{"compound": "anatase-type zirconia", "space_group": "I4_1/amd, No. 141", "method": "DFT-PBEsol", "remark": "without LO-TO splitting", "highest-frequency Γ mode without LO–TO splitting [1/cm]": 614, "observed": "ZrO2 (monoclinic, P21/c): highest zone-centre phonon = 753 cm⁻¹ (powder, Raman spectroscopy)"}
{"compound": "ordered AlP0.6As0.4", "space_group": "R3m, No. 160", "system": "uniaxial strain ε = -1% along [0001]", "method": "TPSS", "computed VBM–CBM gap [eV]": 1.39}
{"compound": "GeSi4C4Sn", "space_group": "P3m1, No. 156", "method": "DFT-PBE", "cell volume per atom [Å3/atom]": 13.4}
{"compound": "W4Se7Te", "space_group": "Pm", "system": "-0.8% biaxial strain in the (001) plane", "method": "GFN1-xTB (tight binding)", "strain energy per atom [meV per atom]": 1.475, "avg. in-plane stress (+ = tension) [GPa]": -1.571}
{"compound": "LiSb2NbO6", "space_group": "P4mm, No. 99", "method": "DFT (LDA)", "remark": "doubtful: it includes the strain energy of another functional's geometry", "enthalpy of formation [eV atom⁻¹]": -1.96}
{"compound": "K2SiF6 (potassium hexafluorosilicate)", "space_group": "Fm-3m, No. 225", "system": "(111)-plane biaxial strain: -0.5%", "method": "GLLB-SC", "computed minimum direct band gap [eV]": 14.05, "observed": "unstrained K2SiF6 (Fm-3m): optical gap = 9.6 eV (powder, 7.3 K, exciton peak in synchrotron VUV luminescence excitation spectrum)"}
{"compound": "MoReS4", "space_group": "P-6m2, No. 187", "method": "PBE+D3(BJ)", "enthalpy of formation [eV atom⁻¹]": -0.70}
{"compound": "PtNiGeSi", "space_group": "Pm, No. 6", "method": "DFT-PBEsol", "enthalpy of formation [eV atom⁻¹]": -0.55}
{"compound": "PbHgSe2", "space_group": "R-3m, No. 166", "method": "DFT-PBEsol", "mass density [g cm⁻³]": 9.211, "mean nearest-neighbour (NN) spacing [Å]": 2.908, "unit-cell parameter a [Å]": 4.189, "unit cell dimension c [Å]": 20.13, "mean distance d_avg of the 6 nearest atoms from the Se site [Å]": 2.946}
{"compound": "Li2VSe2", "space_group": "P-4m2, No. 115", "method": "DFT-r2SCAN", "near-Fermi-level density of states (DOS, window half-width ≈ 0.2 eV) [states/eV per atom]": 0.291, "spin polarization near E_F [%]": 99.91, "largest local spin magnetic moment μ_spin [μ_B]": 2.573}
{"compound": "MnFeF4", "space_group": "Cmmm, No. 65", "method": "PET-OMat-S (machine-learned potential)", "G_Hill [GPa]": 29.72, "polycrystalline Young's modulus (Hill) [GPa]": 79.99}
{"compound": "MgH2 (magnesium hydride)", "space_group": "Imma, No. 74", "system": "initially C2/m", "method": "DFT-PBEsol", "mass density [g cm⁻³]": 0.872, "mean nearest-neighbour (NN) spacing [Å]": 1.852, "unit-cell parameter a [Å]": 3.827, "b [Å]": 6.196, "unit cell dimension c [Å]": 8.458, "smallest separation between any magnesium atom and another atom [Å]": 1.806, "observed": "MgH2 (P42/mnm): density = 1.44 g/cm³"}